First-principles data

crystal & symmetry & case & functional & volume [Å³/atom] & lab value \\
\hline
MgZr$_{2}$N$_{3}$Cl & P4/mmm & - & BLYP & 14.5 & - \\
HfWN2 & P-6m2 & - & SevenNet-0 (machine-learned potential) & 10.3 & - \\
Y$_{3}$TiO$_{6}$ & Cm & - & DFT (PBE) & 14.1 & - \\
rock-salt LiCl & Fm-3m & +2% uniaxial strain along [111] & PET-MAD-S 1.6 (machine-learned potential) & 17.0 & unstrained LiCl (Fm-3m): volume = 17.00 Å³/atom (diffraction) \\
Ti$_{5}$TaAl$_{2}$C$_{4}$ & P3m1 & -1.2% equibiaxial strain in (0001) & PET-OMat-S (machine-learned potential) & 12.7 & - \\
SnMoS$_{2}$Se$_{2}$ & P3m1 & +0.8% equibiaxial strain in (0001) & DFT (LDA) & 20.3 & - \\
ZrMoO5 & Pm & -1% biaxial strain in the (010) plane & MACE-MPA-0 (machine-learned potential) & 14.3 & - \\
MnRuCo$_{2}$Pb$_{2}$ & P$\bar{3}$m1 & - & DFT (PBE) & 15.9 & - \\
zinc-blende aluminium phosphide & F$\bar{4}$3m & +1.2% equibiaxial strain in (110) & DFT (PBE) & 21.3 & - \\
Cu$_{4}$AuAgSn$_{4}$ & Pm & - & optB88-vdW & 19.4 & - \\
BaEu$_{2}$SiO$_{5}$ & I4/mcm & - & PBE+U & 15.3 & - \\
Ba$_{3}$LaBi$_{2}$ & Immm & - & DFT (PBEsol) & 40.4 & - \\
Mg$_{2}$Ge$_{2}$N$_{3}$Cl$_{3}$ & R3 & - & DFT (PBEsol) & 15.1 & - \\
CdSeO4 & Cmcm & +2.25% uniaxial strain along [100] & SevenNet-l3i5 (machine-learned potential) & 15.3 & - \\
Pd$_{3}$Ag$_{3}$Sn$_{2}$ & Pmm2 & -0.8% equibiaxial strain in (100) & DFT (r2SCAN) & 17.1 & - \\
ScAl$_{3}$N$_{4}$ & Pm & - & DFT (PBE) & 11.6 & - \\
Mo$_{2}$S$_{2}$TeSe & P3m1 & - & rev-vdW-DF2 & 20.1 & - \\
CaGe2O5 & P-1 & +3% uniaxial strain along [010] & PET-OMAD-S+D3(BJ) (machine-learned potential) & 11.2 & unstrained CaGe2O5 (P-1): volume = 11.35 Å³/atom (diffraction) \\
Ti7TaSiC3 & Cm & - & DFT (PBEsol) & 14.4 & - \\
In$_{2}$GaAlAs$_{4}$ & R3m & - & DFT (r2SCAN) & 25.6 & - \\
LiRhSc2 & Fm-3m & - & SevenNet-0 (machine-learned potential) & 17.8 & - \\
PdAuAgIn & R$\bar{3}$m & - & MACE-MPA-0 (machine-learned potential) & 18.1 & - \\
Co3NiSi8 & I4/mmm & +2.25% biaxial strain in the (001) plane & SevenNet-l3i5 (machine-learned potential) & 13.0 & - \\
15R-silicon carbide & - & - & PET-OMAD-S (machine-learned potential) & 10.4 & SiC (P3m1): volume = 10.34 Å³/atom (diffraction) \\
B1 lead(II) telluride & - & -1% equibiaxial strain in (110) & GFN1-xTB (tight binding) & 29.8 & unstrained PbTe (Fm-3m): volume = 33.60 Å³/atom (diffraction) \\
CoNiCu$_{2}$ & Imm2 & - & EAM (force field) & 11.5 & - \\
LiAgF2 & R-3m & -1% uniaxial strain along [1-100] & MACE-MPA-0 (machine-learned potential) & 12.6 & - \\
MgAl$_{2}$ZrO$_{6}$ & P4/mmm & - & DFT (PBE) & 9.8 & - \\
SnSiO4 & Fmmm & - & rigid-ion Morse (force field) & 23.3 & - \\
MgZn$_{3}$S$_{2}$Se$_{2}$ & Pm & - & DFT (PBE) & 22.6 & - \\
NbSi & Cmmm & - & DFT (PBE) & 15.8 & - \\
RuSi$_{2}$ & Fm$\bar{3}$m & - & WC & 15.0 & - \\